crystal, space group, case, theory, remark, result, observed
SiGe, Cm, +1.6% biaxial strain in the (001) plane, Tersoff (force field), -, strain energy 6.637 meV per atom; mean in-plane stress σ_∥ (positive = tensile) 3.047 GPa, -
PbSi3C4, Amm2, -, DFT-PBEsol, doubtful, average electronic part of the relative permittivity 8.887, -
ZrCrN2, P-6m2, -, DFT-PBE, not the ground state, net magnetic moment μ 0.8 μB per atom, -
HfZr2Ti2N5, Immm, -1% biaxial strain in the (001) plane, PET-OMat-S (machine-learned potential), -, volume per atom 11 Å³/atom, -
InGaO3, R3c, +0.8% biaxial strain in the (11-20) plane, DFT (r2SCAN), -, volume per atom 11 Å³/atom, unstrained InGaO3 (P63/mmc): volume 11.42 Å³/atom (diffraction)
CaMgAsI, Pmm2, -, DFT (LDA), -, electron effective mass 0.20 m₀, -
NaAgO, I4/mmm, started as I-4m2, DFT (r2SCAN), -, density 4.790 g/cm^3; average nearest-neighbor distance 2.148 Å; a-axis lattice constant 9.415 Å; lattice constant c 4.594 Å; minimum nearest-neighbour distance for Ag 2.064 Å, "a = 9.52, c = 4.617 Å (diffraction)"
Cu2GaAlO4, P-3m1, -, DFT-PBE, -, electron effective mass 0.52 m₀, -
WMo3Se5Te3, P3m1, at 2 GPa, rev-vdW-DF2, -, relative change in volume ΔV/V_0 -4.013 %, -
FeCoPtNi, Pm, -0.75% uniaxial strain along [100], DFT (r2SCAN), -, net magnetic moment μ 1.5 μB per atom, "unstrained Fe0.25Co0.25Ni0.25Pt0.25 (alloy, Fm-3m): saturation moment per atom 1.464 μB (magnetization isotherm at 50 K)"
LaAgLi, P-6m2, -, vdW-DF, -, elastic tensor component C13 30.00 GPa; elastic tensor component C33 39.65 GPa; elastic tensor component C44 20.70 GPa; Voigt-Reuss-Hill Poisson ratio ν_VRH 0.339; v_L (polycrystal) 3.177 km s⁻¹; S-wave velocity of the polycrystalline material 1.569 km s⁻¹, -
AlInGa2S6, R3, +2.4% biaxial strain in the (0001) plane, DFT-PBEsol, -, a-axis lattice constant 6.374 Å; lattice constant c 16.50 Å; density 4.065 g/cm^3; average nearest-neighbor distance 2.445 Å; shortest In–neighbor distance in the first coordination shell 2.557 Å; maximum distance from In to its first-shell neighbors 2.706 Å, -
cubic Mn3Ga, Fm-3m, spins alternating (110) planes, DFT-PBEsol, -, density 8.519 g/cm^3; average nearest-neighbor distance 2.448 Å, "Mn3Ga (tetragonal, I4/mmm): density 7184 kg/m³ (300 K, from X-ray cell)"
YCu2PS2, I4/mmm, -, MACE-MPA-0 (machine-learned potential), -, Voigt–Reuss–Hill shear modulus 16.78 GPa; Hill-averaged Young's modulus 46.10 GPa; elastic tensor component C11 103.5 GPa; elastic tensor component C12 42.74 GPa; elastic tensor component C13 34.23 GPa; elastic tensor component C33 118.7 GPa, -
TiPO4, Cmcm, "+1% biaxial strain in the (010) plane, other dimensions held", PET-OMAD-S (machine-learned potential), -, strain energy 2.003 meV per atom; mean in-plane stress σ_∥ (positive = tensile) 2.984 GPa, -
Fe5CuSe6, R-3, -, DFT-PBE, -, enthalpy of formation -0.1 eV atom⁻¹, -
spinel magnesium gallium oxide, Fd-3m, at 6 GPa, HSE06@PBE, -, computed VBM–CBM gap 5.3 eV, -
MnFeCo2Ni4, C2/m, -2.4% uniaxial strain along [001], PET-OMat-S (machine-learned potential), -, strain energy 5.149 meV per atom; longitudinal stress in uniaxial tension (+) or compression (−) -6.504 GPa, -
In3ScN4, P3m1, on the lattice of In3AlN4, DFT (r2SCAN), -, average nearest-neighbor distance 2.090 Å; avg. NN distance at the Sc site (4 neighbors) 2.063 Å, -
Zr6BSnSi, P-62m, -, DFT-PBEsol, doubtful, D(E) averaged from about 0.4 eV below to about 0.4 eV above E_F 0.728 states/eV per atom, -
AuNiO2, P-4m2, +3.6% uniaxial strain along [110], DFT-PBEsol, -, volume per atom 12 Å³/atom, -
GaN, P63/mmc, -, r2SCAN+rVV10, -, density 4.580 g/cm^3; average nearest-neighbor distance 1.839 Å; a-axis lattice constant 3.186 Å; lattice constant c 6.908 Å; avg. NN distance at the Ga site (3 neighbors) 1.839 Å, "GaN (wurtzite, P63mc): density 6.1 g/cm³ (300 K)"
Ge3SiO8, P2/m, -1.6% uniaxial strain along [001], PET-OMat-S (machine-learned potential), -, volume per atom 9 Å³/atom, -
In3AlN2As2, C2, -, DFT-PBEsol, -, volume per atom 19 Å³/atom, -
TiAg, Pm-3m, on the lattice of LuAg, DFT-PBE, -, D(E) averaged from about 0.2 eV below to about 0.2 eV above E_F 1.242 states/eV per atom; average Fermi velocity 2.671 10⁵ m/s; spin polarisation near the Fermi level 24.30 %; Voigt–Reuss–Hill shear modulus 9.82 GPa; Hill-averaged Young's modulus 25.50 GPa; elastic tensor component C11 23.10 GPa, -
antiperovskite Mn4N, Pm-3m, -, DFT-PBE, doubtful, enthalpy of formation -0.2 eV atom⁻¹, "formation enthalpy -30.3 kcal/mol (ε, 298.15 K, combustion calorimetry)"
A15 Ti3Ir, -, -, rSCAN, -, computed VBM–CBM gap 0.0 eV, "band gap 0 eV (A15, a metal, no gap)"
pyrochlore La2Ti2O7, Fd-3m, -, DFT-PBEsol, -, volume per atom 13 Å³/atom, La2Ti2O7 (P21): volume 12.65 Å³/atom (diffraction)
MgCdZn2O4, P3m1, -, HSE06@PBE, -, computed VBM–CBM gap 1.9 eV, -
titanium(IV) oxide(B), -, -, MACE-MPA-0+D3(BJ) (machine-learned potential), -, enthalpy of formation -3.2 eV atom⁻¹, TiO2 (phase not stated): formation enthalpy -938.7 kJ/mol (298 K)
YSc2Ga3N6, C2, -, DFT-PBEsol, -, volume per atom 11 Å³/atom, -
matlockite-type SrFCl, -, -, DFT (r2SCAN), -, density 3.967 g/cm^3; average nearest-neighbor distance 2.698 Å; a-axis lattice constant 4.127 Å; lattice constant c 6.981 Å; avg. NN distance at the Sr site (4 neighbors) 2.494 Å, a = 4.11 Å (E0_1 type)